Simulation summary

L21 GdPd₂In (+2% biaxial strain in the (001) plane, other dimensions held) was studied in PBEsol+U+SOC, where its magnetic moment per atom equals 1.8 μ_B/atom.
Ag2InGaO4 in Pnnm was studied in r2SCAN meta-GGA (remark: without LO-TO splitting), where its highest phonon wavenumber at q = 0 (without LO–TO splitting) equals 672 1/cm.
MgGa₂SnN₄ in #121 was studied in WC (remark: doubtful: it includes the strain energy of another functional's geometry), where its heat of formation equals -0.4 eV atom⁻¹.
Within EAM (force field), Co₅PtCu₆ in #189 is found to have a bulk modulus K of 157 GPa.
Ag₂CuPSe₄ in #82 was studied in MACE-MPA-0 (machine-learned potential), where its elastic stiffness constant C44 equals 14.76 GPa, its polycrystalline Poisson's ratio ν (Hill average) equals 0.379, its longitudinal wave velocity of the polycrystalline aggregate equals 3.444 km s⁻¹, its polycrystalline shear wave velocity equals 1.523 km s⁻¹ and its Debye characteristic temperature from elastic data equals 177.5 K.
AgK₂Rb₂F₅ in #12 was studied in HSE06+BSE, where its exciton binding energy (lowest direct state) equals 2.449 eV.
Within HSE06 hybrid DFT, K₂TiNbO₆ in #225 (remark: doubtful: it includes the strain energy of another functional's geometry) is found to have a heat of formation of -2.4 eV atom⁻¹.
Within GGA-PBEsol, Zr3V3C5N in P4/mmm (on the lattice of Ti3V3C5N) is found to have a calculated VBM–CBM gap of 0.0 eV.
Within DD-RSH-CAM, CsPS₂ in #166 is found to have a calculated VBM–CBM gap of 1.1 eV.
ordered Cd₀.₂₅Hg₀.₇₅Se₀.₅S₀.₂₅Te₀.₂₅ in #8 was studied in r2SCAN+SOC, where its average volume per atom equals 30 Å³/atom.
Within PET-OMat-S (machine-learned potential), CaCu3Ge in P4mm is found to have an average volume per atom of 17 Å³/atom.
CsK2Tl3I6 in Cm was studied in RS-DDH+SOC, where its calculated VBM–CBM gap equals 4.1 eV.
Sn₃InO in #221 (+2% biaxial strain in the (001) plane, other dimensions held) was studied in HSE06 hybrid DFT, where its lowest Γ-point phonon frequency excluding acoustic modes (imaginary reported as negative) equals -230.5 1/cm.
SnGe2SiTe8 in P-4 was studied in r2SCAN meta-GGA (remark: without LO-TO splitting), where its highest phonon wavenumber at q = 0 (without LO–TO splitting) equals 368 1/cm.
Within HSE06 hybrid DFT, In₂S₂Te in #9 is found to have an electron effective mass of 0.22 m_e.
Within r2SCAN+rVV10+SOC, FrCsAgScCl₆ in #216 is found to have a calculated minimum vertical band gap of 3.590 eV.
ordered Ba₀.₅Sr₀.₅CaLa₂O₅ in #97 was studied in r2SCAN meta-GGA, where its lowest Γ-point phonon frequency excluding acoustic modes (imaginary reported as negative) equals -71.61 1/cm, its mean high-frequency relative permittivity equals 4.221, its directionally averaged long-wavelength refractive index equals 2.054 and its birefringence Δn (ne − no) equals -0.023.
PdPtF₆ in #148 (+0.5% uniaxial strain along [0001]) was studied in MACE-MPA-0 (machine-learned potential), where its average volume per atom equals 15 Å³/atom. When unstrained PdPtF6 (R-3) is measured, the volume is 13.11 Å³/atom (diffraction).
Within HSE06 hybrid DFT, ScCuS₂ in #113 is found to have a calculated VBM–CBM gap of 1.8 eV. Experiment gives ScCuS2 (P3m1) a band gap of 1.8 eV (optical absorption).
Within BEEF-vdW, α-AgGaO₂ (-1.5% uniaxial strain along [1-100]) is found to have a calculated VBM–CBM gap of 0.6 eV. Experimentally, unstrained AgGaO2 (3-layer polytype, R-3m) has a band gap of 2.5 eV (powder, diffuse reflectance).
Rb2Mg2AsSb in P4mm was studied in GGA-PBEsol, where its lowest Γ-point phonon frequency excluding acoustic modes (imaginary reported as negative) equals 64.55 1/cm.
Within LAK, Ga₄As₃N in #215 (remark: doubtful: it includes the strain energy of another functional's geometry) is found to have an excess enthalpy over a mechanical mixture of F4̄3m GaAs and F4̄3m GaN of 230.0 meV atom⁻¹.
ZrTa₃Cr₈ in #115 was studied in r2SCAN meta-GGA, where its average volume per atom equals 14 Å³/atom.
ordered BeMg₀.₅Hg₀.₅Se₂ in #82 (on the lattice of Be2CdHgSe4) was studied in GGA-PBEsol, where its lowest Γ-point phonon frequency excluding acoustic modes (imaginary reported as negative) equals 56.36 1/cm, its mean high-frequency relative permittivity equals 7.196, its directionally averaged long-wavelength refractive index equals 2.683 and its birefringence Δn (ne − no) equals -0.147.